With TASK, we obtain for HgNa₂Se₂ (space group I4/mmm) (+0.8% (001) biaxial strain) a calculated direct gap E_g,dir of 2.748 eV.
With r2SCAN meta-GGA, we obtain for TiGe (space group P-6m2) (on the lattice of SnGe) a density of states within about 0.2 eV of the Fermi energy of 0.689 states/eV per atom, a DOS spin polarization near E_F of 98.05 % and a highest spin magnetic moment among all atomic sites of 0.628 Bohr magnetons.
With r²SCAN+rVV10, we obtain for perovskite strontium ferrate(IV) (+3% (110) biaxial strain) a magnetic moment of 0.8 μB per atom. Measurements on unstrained SrFeO3 (Pm-3m) find a saturation moment per atom of 0.7 μB (in a saturating field, 4 K, pulsed-field magnetization along [111]).
Calculations on cubic perovskite cesium magnesium chloride (under 2 GPa) with BLYP yield a cell volume per atom of 27 Å^3/atom.
With DFT (PBEsol), we obtain for MnSr₂O₂Cl₂ (space group I4/mmm) (remark: without LO-TO splitting) an ω_max(Γ) of 510 cm^-1.
Calculations on CdAgZr₂ (space group P4/mmm) with DFT (PBEsol) yield a cell volume per atom of 20 Å^3/atom.
Calculations on MgSn₅S₄Te₂ (space group P3m1) (cell parameters taken from Cd₅MgS₄Te₂) with HSE06 hybrid DFT yield a calculated band gap E_g of 0.0 eV.
With DFT (PBEsol), we obtain for Cs2MgBrClI2 (space group Immm) an elastic Debye temperature θ_D of 118.2 K.
Calculations on SiGe (space group R-3m) (-1.5% biaxial strain in the (0001) plane) with r2SCAN meta-GGA yield a strain-induced change in total energy of 6.727 meV per atom and a mean biaxial stress (tension positive) of -3.312 GPa.
Calculations on Ga₄In₃P₆As (space group R3m) (-3% (0001) biaxial strain) with DFT (PBEsol) yield a cell volume per atom of 22 Å^3/atom.
Calculations on Ga₂Mn₂YC (space group P4/mmm) (under uniaxial strain of -3% in the [100] direction) with HISS yield a density of states within about 0.2 eV of the Fermi energy of 0.287 states/eV per atom, a DOS spin polarization near E_F of -6.22 %, a highest spin magnetic moment among all atomic sites of 3.516 Bohr magnetons, a strain-induced change in total energy of 9.039 meV per atom and a stress along the uniaxial loading direction (positive for tension) of -6.112 GPa.
With HSE06 hybrid DFT, we obtain for Ru₂O₅ (space group C2/m) a cell volume per atom of 12 Å^3/atom.
Calculations on Li₂BeBr₄ (space group I4̄2m) with DFT (PBEsol) yield a bulk modulus K of 14 GPa.
Calculations on BiCa₂Au₂Sb (space group P4̄m2) with vdW-DF-cx yield a cell volume per atom of 27 Å^3/atom.
Calculations on BaSiP₂O₈ (space group C2/m) with DD-r²SCANH yield a calculated band gap E_g of 9.6 eV.
With DFT (PBEsol), we obtain for rutile tin dioxide (space group P4₂/mnm) (under uniaxial strain of +2.4% in the [100] direction) a strain-induced change in total energy of 2.421 meV per atom and a stress along the uniaxial loading direction (positive for tension) of 2.709 GPa.
Calculations on RuWVTa (space group P4mm) (under uniaxial strain of -3% in the [110] direction) with WC yield a calculated band gap E_g of 0.0 eV.
With optB86b-vdW, we obtain for AuPS₂ (space group Pm) a calculated direct gap E_g,dir of 0.735 eV.
Calculations on Ba₄Zn₂SbAsBi₂ (space group Cm) (cell parameters taken from Sr₄Zn₂SbAsBi₂) with PBE0 yield a calculated band gap E_g of 1.0 eV.
Calculations on V₃Se₂ (space group I4/mmm) with DFT-LDA yield a calculated band gap E_g of 0.0 eV.
Calculations on GaAgFr₂F₆ (space group Fm3̄m) (-0.75% (111) biaxial strain) with HSE06 hybrid DFT (remark: without LO-TO splitting) yield an ω_max(Γ) of 501 cm^-1.
With PET-OMat-S (machine-learned potential), we obtain for fluorite ceria ([001], [110] shear strain component = +3%) a strain-induced change in total energy of 1.907 meV per atom and a σ_shear of 1.480 GPa.
Calculations on GeSiCSn (space group P3m1) with MS-B86bl yield a cell volume per atom of 19 Å^3/atom.
With GW (G0W0 from HSE06), we obtain for La₂SrSe₂F₄ (space group I4/mmm) a calculated direct gap E_g,dir of 3.139 eV.